Computed values

| compound | symmetry | case | functional | remark | result | experiment |
|---|---|---|---|---|---|---|
| intermetallic K4AgAuBi2 | C2/m, no. 12 | - | LDA (VWN) | - | electron effective mass m* 0.20 m₀ | - |
| lanthanum bismuth aluminum oxide LaBiAl2O6 | I-42m, no. 121 | - | r²SCAN | - | unit-cell edge length a 5.325 Å; length of lattice vector c 7.616 Å; mass density 7.656 g/cm³; mean distance to the closest neighbouring atom 2.021 Å; minimum distance from O to its nearest neighbors 1.904 Å; maximum distance from O to its first-shell neighbors 1.904 Å | - |
| intermetallic FeCo2Ni | C2/m, no. 12 | uniaxial [010] strain of +1.5% | GGA-PBE | - | average volume per atom 11 Å^3/atom | - |
| α-PbO2-type SnO2 | Pbcn | -2.25% uniaxial strain along [100] | rigid-ion Morse (force field) | - | average volume per atom 12 Å^3/atom | unstrained SnO2 (P42/mnm): volume 11.91 Å³/atom (diffraction) |
| Mg1 N2 Si1 | R3m, no. 160 | - | GGA-PBEsol | - | Hill-averaged shear modulus G_H 81.45 GPa; Young's modulus (Voigt–Reuss–Hill average) 208.8 GPa; single-crystal elastic constant C11 309.6 GPa; single-crystal elastic constant C12 106.3 GPa; single-crystal elastic constant C13 62.06 GPa | Mg1 N2 Si1 (Pna21): shear modulus 113 GPa (powder), Young's modulus 281 GPa (ceramic) |
| barium strontium zirconium oxide BaSrZr2O6 | P4/mmm, no. 123 | P4/mmm configuration, 33% heteroatomic pairs | rigid-ion Morse (force field) | - | E − E(Fm-3m ordering) -1.759 meV atom⁻¹ | - |
| As1 Nb1 P3 W1 | Cm, no. 8 | - | rev-vdW-DF2 | - | average volume per atom 16 Å^3/atom | - |
| magnesium zinc sulfide Mg2ZnS3 | P-3m1, no. 164 | - | GGA-PBEsol | - | formation enthalpy -1.2 eV/atom | - |
| NaLiAs2F12 | R-3m | - | GGA-PBE | - | electron effective mass m* 1.01 m₀ | - |
| lead tin telluride Pb4SnTe5 | I4/mmm, no. 139 | - | GGA-PBEsol | - | electron effective mass m* 0.12 m₀ | - |
| hexagonal close-packed Ta | - | - | GGA-PBEsol | - | electronic density of states near the Fermi level (within about 0.2 eV) 1.242 states/eV per atom; Fermi-surface average of v_F 4.998 10⁵ m/s | - |
| indium gallium aluminum phosphide InGa2Al2P5 | Cm, no. 8 | - | GFN1-xTB (tight binding) | - | Hill-averaged shear modulus G_H 36.32 GPa; Young's modulus (Voigt–Reuss–Hill average) 93.07 GPa; Poisson's ratio (Voigt–Reuss–Hill average) 0.281; Vickers hardness (empirical model) 5.484 GPa; polycrystalline longitudinal sound velocity 5.917 km/s; transverse sound velocity v_t of the polycrystalline aggregate 3.264 km/s | - |
| ordered Si0.5Ge0.5 | R-3m, no. 166 | (10-10) biaxial strain, ε = +3% | GFN1-xTB (tight binding) | - | average volume per atom 24 Å^3/atom | - |
| KLaHf2Se6 | P4/mmm | - | r²SCAN | - | lowest ω_opt(Γ) (< 0 if imaginary) -80.57 cm-1 | - |
| tungsten ruthenium oxide WRu3O8 | P2/m, no. 10 | - | GGA-PBEsol | - | formation enthalpy -1.4 eV/atom | - |
| ordered CdS0.5Se0.5 | R-3m, no. 166 | - | GGA-PBEsol | - | average volume per atom 21 Å^3/atom | - |
| lithium iron nickel oxide Li2FeNi3O8 | R-3m, no. 166 | - | DFT-LDA | - | electronic density of states near the Fermi level (within about 0.4 eV) 0.480 states/eV per atom; spin polarization near the Fermi level -52.31 %; highest spin magnetic moment among all atomic sites 1.122 μ_B | - |
| intermetallic Au2Sn | P6_3/mmc, no. 194 | - | GGA-PBE | - | electronic density of states near the Fermi level (within about 0.2 eV) 0.350 states/eV per atom | - |
| GeSi2O6 | C222 | +2% biaxial strain in the (100) plane | GGA-PBEsol | - | electron effective mass m* 0.54 m₀ | - |
| NaCl-type SrO | - | - | GGA-PBEsol | - | electron effective mass m* 0.50 m₀ | electron mass 0.77 m_e (polaron, Hall mobility) |
| wurtzite GaN | P6_3mc, no. 186 | at 4 GPa | GGA-PBEsol | - | average volume per atom 11 Å^3/atom | GaN (P63mc) at ambient pressure: volume 11.52 Å³/atom (diffraction) |
| bismuth telluride Bi2Te3 | R-3m, no. 166 | - | PBE+D3(BJ) | - | formation enthalpy -0.2 eV/atom | formation enthalpy -78.7 kJ/mol (hexagonal, 298 K) |
| lead titanium tin sulfide PbTi2SnS6 | P4/mmm, no. 123 | - | GGA-PBE | doubtful | electronic density of states near the Fermi level (within about 0.2 eV) 0.260 states/eV per atom | - |
| orthorhombic MgGeN2 | - | (001) biaxial strain, ε = -0.75% | GGA-PBE | - | calculated bandgap 2.8 eV | MgGeN2 (Pna21): band gap 4.28 eV (film, optical transmittance) |